Simulation summary

[LDA] dimolybdenum nitride [R-3m], under an applied pressure of 4 GPa: computed band gap Eg = 0.0 eV; vs measured: Mo2N (phase not stated) at ambient pressure: band gap = 0 eV (a metal, no gap)
[PBEsol] CaIrSn [P4/nmm], +1.5% biaxial strain in the (001) plane: DOS near EF (about ±0.2 eV) = 0.491 states/eV per atom, strain energy = 5.183 meV atom⁻¹, average in-plane stress (tensile positive) = 2.397 GPa
[r²SCAN] HgZn₃SeTe₃ [Pmm2], [100]–[010] shear strain: +1.12%: strain energy = 0.158 meV atom⁻¹, shearing stress (τ) = 0.159 GPa
[HSE06] barium hexafluorostannate [R-3m], uniaxial strain ε = +1% along [11-20]: atomic volume = 16 Å^3/atom
[r²SCAN] Ga₃Al₂N₃As₂ [R3m]: a = 3.468 Å, cell length c = 43.66 Å, density = 4.983 g cm⁻³, mean nearest-neighbour (NN) spacing = 2.019 Å
[WC] CaCd₂ZnSe₄ [R3m]: atomic volume = 28 Å^3/atom
[r²SCAN] KRbLaYTe₄ [P2/m], ε_biax = -0.8% in the (001) plane: strain energy = 0.884 meV atom⁻¹, average in-plane stress (tensile positive) = -0.462 GPa
[HSE06] wolframite InTaO4 [P2/c], -0.5% biaxial strain in the (001) plane (remark: without LO-TO splitting): highest-frequency Γ mode without LO–TO splitting = 838 cm⁻¹; vs measured: unstrained InTaO4 (P2/c): highest zone-centre phonon = 829 cm⁻¹ (powder, Raman scattering)
[rVV10] Au₇Sn [Fm-3m]: atomic volume = 19 Å^3/atom
[PBEsol] CaPdAg [Imma], same cell size and shape as CaPdCu: λ = 0.112, electron MFP at 300 K = 27.40 nm
[PBEsol] SrNbO₃ [R-3c]: DOS near EF (about ±0.2 eV) = 0.260 states/eV per atom, total energy with respect to the I4/mcm structure = 0.040 meV atom⁻¹
[PBEsol] CuZn₂WAs₄ [I-42m]: lowest zone-centre optic mode frequency (negative when imaginary) = 43.05 cm⁻¹
[BLYP] MgCdGe₂As₄ [I-4], uniaxial strain ∥ [100]: +2%, transverse dimensions constant (remark: doubtful: the gap is so narrow that the bands may be crossed or inverted): computed smallest direct gap = 0.084 eV
[LDA] In3AlP2 [Ibam] (remark: doubtful: it includes the strain energy of another functional's geometry): enthalpy of formation = 0.0 eV per atom
[M06-SX] AgAlSe2 [P-4m2], +2.4% biaxial strain in the (001) plane, other dimensions held: computed band gap Eg = 1.8 eV; vs measured: unstrained AgAlSe2 (chalcopyrite, I-42d): band gap = 2.55 eV
[PBEsol] Ba2AuO2Cl [R-3m], +1% biaxial strain in the (11-20) plane: strain energy = 0.977 meV atom⁻¹, average in-plane stress (tensile positive) = 0.619 GPa
[PET-MAD-S 1.6 (machine-learned potential)] Cu₄Si [I4/m], uniaxial strain ∥ [001]: +2.25%, transverse dimensions constant (remark: without LO-TO splitting): highest-frequency Γ mode without LO–TO splitting = 267 cm⁻¹
[LAK] dititanium carbide [Pbcn]: DOS near EF (about ±0.4 eV) = 0.706 states/eV per atom, total energy with respect to the Fd-3m structure = 60.08 meV atom⁻¹
[BLYP] C40 chromium disilicide [P6₂22], ε_biax = -2% in the (0001) plane: computed smallest direct gap = 0.585 eV; vs measured: unstrained CrSi2 (P6222): smallest direct gap = 0.67 eV (optical absorption)
[r²SCAN] MgCd2HgTe4 [P2/m]: DOS near EF (about ±0.2 eV) = 0.251 states/eV per atom
[PBEsol] LaCuO₃ [Ama2]: hole conductivity effective mass (directional harmonic mean) = 2.816 m_0, arithmetic mean of the Voigt and Reuss shear moduli = 54.23 GPa, polycrystalline Young's modulus (Hill) = 142.2 GPa, polycrystalline Poisson's ratio ν (Hill average) = 0.311, longitudinal wave velocity of the polycrystalline aggregate = 5.690 km/s
[r²SCAN] zinc(II) sulfide [R3m], ε_biax = +1.5% in the (0001) plane: strain energy = 4.329 meV atom⁻¹, average in-plane stress (tensile positive) = 2.313 GPa
[HSE06] SrBe₂PAs [I4mm]: computed band gap Eg = 1.3 eV
[r2SCAN+SOC] Zr₂SnSe₃Te₃ [P3m1], same cell size and shape as Zr₂TiSe₃Te₃: DOS near EF (about ±0.2 eV) = 0.353 states/eV per atom